DFT results

DFT (LDA) gives CaSbTe2F (P4/nmm) an atomic volume of 25.7 A^3/atom.

DFT (LDA) predicts that Ag1 Na2 O2 Tl1 (I4/mmm, tetragonal) has an incompressibility of 58 GPa.

AM05 predicts that Zr2IrAu (Pmc21) (on the lattice of Zr2NiAu) has a density of states within about 0.2 eV of the Fermi energy of 0.642 states/eV per atom.

DFT-PBEsol gives Pd4SnSb (P4mm) (remark: without LO-TO splitting) a highest Γ-point phonon frequency of 206 cm⁻¹.

mBEEF predicts that Al1 Ga1 Ni2 Sn1 (P2_1/m, monoclinic) (remark: doubtful: it includes the strain energy of another functional's geometry) has an E − E(P2/m ordering) of 4.077 meV atom⁻¹.

mBEEF gives CsTaBr3 (P63/mmc) (remark: doubtful: it includes the strain energy of another functional's geometry) a ΔH_f of -1.07 eV/atom.

DFT-PBEsol predicts that Eu3 Se1 Sn1 Te3 (R3m, rhombohedral) has a ΔH_f of -1.39 eV/atom.

DFT (LDA) gives Ca4SnGeTe6 (C2/m) (remark: doubtful) an electron effective mass m* of 0.11 m_e.

DFT-r2SCAN predicts that Pb1 S1 Se3 Zn3 (Pmm2, orthorhombic) has a calculated direct gap E_g,dir of 1.784 eV.

DFT-r2SCAN gives CsRbLi2GeO4 (P-1) (on the lattice of CsRbLi2SiO4) an electron effective mass m* of 0.43 m_e.

HSE06+BSE gives ordered BBr1.5I1.5 (Pm, monoclinic) (under 8 GPa pressure) a binding energy of the first direct exciton of 0.532 eV.

MACE-MPA-0 (machine-learned potential) gives Ag5 S4 Sb1 (C2/m, monoclinic) ([100] axis strained uniaxially by +1%) an atomic volume of 20.6 A^3/atom. In experiments on unstrained Ag5 S4 Sb1 (Cmc21), the volume is 20.80 Å³/atom (diffraction).

DFT-PBEsol predicts that NaAg2GaCl6 (R3) has an electron effective mass m* of 0.37 m_e.

DFT-r2SCAN predicts that Ir1 Mo1 Ni3 Rh3 (P-4m2, tetragonal) (remark: without LO-TO splitting) has a highest Γ-point phonon frequency of 236 cm⁻¹.

DFT-HSE06 predicts that K1 O4 Se1 (P-1, triclinic) has a calculated direct gap E_g,dir of 5.703 eV.

DFT-PBEsol gives Bi1 Ca1 Cs1 (P4/nmm, tetragonal) (under 3 GPa pressure) a harmonic average of the effective mass of holes over crystal directions of 1.758 m_e, a G_H of 7.23 GPa, a polycrystalline Young's modulus (Hill) of 20.07 GPa, a C11 of 45.61 GPa and a C12 of 18.71 GPa.

DFT-HSE06 gives Al1 W7 (P4/mmm, tetragonal) (remark: doubtful: it includes the strain energy of another functional's geometry) a ΔH_f of 0.08 eV/atom.

PET-OMat-S (machine-learned potential) gives Hf3MoC2N2 (R-3m) a ΔH_f of -1.19 eV/atom.

DFT-r2SCAN gives Ba3 Cu1 Fe2 O8 (Pmmm, orthorhombic) a magnetic moment per atom of 0.59 Bohr magnetons per atom.

rev-vdW-DF2 gives HfTi2Te6 (P-31m) (P-31m order with 67% unlike pairs) a density of states within about 0.4 eV of the Fermi energy of 0.508 states/eV per atom.

PET-OMat-S (machine-learned potential) gives P4 S1 Y5 (Immm, orthorhombic) a G_H of 57.06 GPa, a polycrystalline Young's modulus (Hill) of 139.6 GPa, a Hill-averaged Poisson ratio of 0.223, a longitudinal sound velocity v_l (polycrystalline) of 6.009 km/s, a polycrystalline transverse sound velocity of 3.587 km/s and a Debye temperature Θ_D from the average sound velocity of 418.8 K.

r²SCAN+rVV10 predicts that Ti6FeGa2 (P-62m) has a ΔH_f of -0.33 eV/atom.

DFT-PBEsol gives Ge3 Ni1 S4 (Pmmm, orthorhombic) (at the lattice parameters of SnGe3S4) an average nearest-neighbor distance of 2.631 Å and an average nearest-neighbor distance at the 6-coordinate Ni site of 2.599 Å.

DFT-PBEsol predicts that Ag1 F6 Ni1 Rb2 (Fm-3m, cubic) has a density of states within about 0.2 eV of the Fermi energy of 0.158 states/eV per atom, a spin polarization around the Fermi energy of 99.83 % and a maximum site-projected spin moment of 0.958 μ_B.